## 2H-tungsten ditelluride, Sb-for-Te substitution, sublattice concentration 1/16
rev-vdW-DF2 results
a: 3.548 Å
cell length c: 13.84 Å
ΔV/V (per-atom volumes): -1.267 %

## antifluorite potassium hexachlororhenate in Fm-3m
HSE06 results
remark: not the ground state
theoretical bandgap: 2.87 eV

## Pd2SrGe2 in I4/mmm
r2SCAN results
a: 4.402 Å
cell length c: 10.28 Å
experiment: a = 4.42, c = 10.104 Å (powder XRD)

## ordered Ge0.5Si0.5O2(110) surface in C222_1, 15.0 Å thick layer
PBEsol results
valence band maximum below the vacuum level: 8.29 eV

## barium tetrafluorostannate, neutral missing Ba atom in a sheet, calculated in a cell of 24 atoms
PBEsol results
z_max − z_min of the atomic positions: 9.080 Å
average outward breathing displacement of the defect's nearest neighbours: 0.378 Å
max. displacement of host atoms: 1.080 Å

## Li2AgPd in Fm-3m, (110) surface, 4.2 Å film
PBE results
remark: doubtful
average DOS within approximately ±0.2 eV of the Fermi level: 0.250 states/eV per atom

## MoSeTe in P-6m2, W-for-Mo substitution (next to 6 Se), sublattice concentration 1/8
SevenNet-l3i5 (machine-learned potential) results
remark: doubtful: it includes the strain energy of another functional's geometry
substitution energy E_sub: 0.36 eV

## C15 MgZn2 in Fd-3m, neutral Mg vacancy, 24-atom cell, Mg-rich
PBEsol results
defect formation energy: 1.13 eV

## In2Zn2MgO6 in R3m, N-for-O substitution (next to 1 In and 3 Zn), 16.7% N-doped
PBEsol results
remark: doubtful
total magnetic moment per cell: 0.357 μB
highest spin moment of any atom: 0.109 μB

## MoW2TaS8 in P1
r2SCAN+rVV10 results
remark: doubtful
average DOS within approximately ±0.4 eV of the Fermi level: 0.230 states/eV per atom

## SnSi2CGe2 in Imm2
PBE results
remark: doubtful: it includes the strain energy of another functional's geometry
ΔHf: 0.39 eV/atom

## ordered Zr0.25Ti0.75N in Cmmm, neutral missing N atom (next to 4 Ti and 2 Zr), 32-atom supercell, elemental reference states
r2SCAN results
remark: doubtful: it includes the strain energy of another functional's geometry
defect formation energy: 3.22 eV

## PbSnSi2Ge4 in Pm
PET-MAD-S 1.6 (machine-learned potential) results
mean atomic volume: 25.7 A^3/atom

## MoWC in Pnc2, F-for-C substitution (next to 4 Mo and 2 W), 25% F-doped
r2SCAN+rVV10 results
average DOS within approximately ±0.4 eV of the Fermi level: 0.574 states/eV per atom

## HfTiN in Pmn21
PBEsol results
average DOS within approximately ±0.2 eV of the Fermi level: 0.459 states/eV per atom

## Y5Ir3 in P4/ncc, Sc substituting for Y (10-fold site), 1 in 20
r2SCAN results
average DOS within approximately ±0.4 eV of the Fermi level: 0.635 states/eV per atom

## Sc3Y2N5 in C2/m
PBE results
a: 10.99 Å
unit-cell parameter b: 3.305 Å
cell length c: 8.110 Å

## VSc2N3, (10-10) thin film, around 8 Å thick, {211} surface in the parent cubic setting, substitutional In on the outermost Sc sites
HSE06+D3(BJ)-ATM results
magnetic moment: 0.12 μB per atom

## GaAlO3 in Cm, N substituting for O (next to 3 Ga), 16.7% N
PBE results
a: 12.30 Å
unit-cell parameter b: 3.036 Å
cell length c: 5.801 Å
average distance from the dopant site to its 3 nearest neighbors: 1.921 Å
ΔV/V (per-atom volumes): 2.477 %

## ScAuGe in P4/nmm, (100) surface, 7.1 Å film
PET-OMAD-S (machine-learned potential) results
γ_surf: 0.91 J/m^2

## ordered Cd0.75Zn0.25S0.5Se0.5(010) surface in Cm, 6.2 Å thick layer
LDA results
conduction band minimum below the vacuum level: 3.95 eV

## rubidium tetrachloroplatinate in P4/mmm
revTPSS results
theoretical bandgap: 2.20 eV

## molybdenum diselenide, ultrathin sheet
HSE06 results
valence band maximum below the vacuum level: 5.74 eV

## ScTaO4 in I41md, (110) surface, 7.1 Å film
PBEsol results
γ_surf: 1.15 J/m^2